ZrTa$_{3}$Pt$_{2}$Ge$_{4}$ (space group Cm, No. 8); PBEsol; v$_{t}$ (polycrystal): 1.716 km s⁻¹; elastic Debye temperature θ$_{D}$: 226.8 K
Pt3Si (space group Pnma), Cu substituting for Pt (site 2 of 2), 1 in 24; r2SCAN; average DOS within approximately ±0.4 eV of the Fermi level: 0.300 states/eV per atom
β-nickel diphosphate; r2SCAN (remark: not the ground state); atomic volume: 10.5 Å3/atom [measured: Ni2P2O7 (P21/c): volume 10.42 Å³/atom (diffraction)]
AgAl7 (space group P4/mmm), neutral Al vacancy (site 1 of 4), 32-atom cell; r2SCAN; average DOS within approximately ±0.4 eV of the Fermi level: 0.363 states/eV per atom
Mo$_{3}$Al$_{8}$ (space group C2/m, No. 12), Sn$_\text{Al}$ (site 2 of 4), 1 in every 24 substituted; r2SCAN; energy of substitution: 1.54 eV
Ca$_{8}$As$_{5}$Se (space group I$\bar{4}$, No. 82), Si$_\text{As}$ (site 1 of 2), 1 in every 10 substituted; PBEsol; energy of substitution: 2.29 eV
In$_{12}$C$_{2}$PN$_{3}$ (space group P1, No. 1); r2SCAN; average DOS within approximately ±0.4 eV of the Fermi level: 0.224 states/eV per atom; mixing enthalpy with respect to C2/m In$_{6}$CN$_{2}$ and C2/m In$_{6}$CP$_{2}$: 22.51 meV/atom
Ca$_{2}$SbAt (space group R$\bar{3}$m, No. 166), Br$_\text{At}$, 1 in every 7 substituted; HSE06; theoretical maximum gap around the Fermi energy: 1.715 eV; theoretical energy gap between occupied and unoccupied states: 1.715 eV